Computed values

formula & symmetry & functional & cell volume per atom [Å³/atom] & experiment \\
\hline
L12 HfPt3 & Pm-3m & HSE06 hybrid DFT & 16 & HfPt3 (P63/mmc): volume = 15.83 Å³/atom (diffraction) \\
ordered GaP$_{0.75}$Sb$_{0.25}$ & No. 121 & PET-OMat-S (machine-learned potential) & 23 & - \\